First-principles data

crystal & space group & case & theory & volume [A^3/atom] & observed \\
\hline
kesterite SnZnCu$_{2}$Se$_{4}$ & - & +1% uniaxial strain parallel to [110] & DFT (PBEsol) & 22.8 & unstrained SnZnCu2Se4 (I-42m): volume = 22.93 Å³/atom (diffraction) \\
tetragonal Pb$_{2}$LaNaO$_{6}$ & I-42m & - & DFT (PBE) & 15.0 & - \\
hexagonal TiHfN$_{2}$ & P-6m2 & - & r2SCAN meta-GGA & 10.6 & - \\
orthorhombic Ir$_{3}$RhO$_{8}$ & Cmmm & - & DFT (PBE) & 10.8 & - \\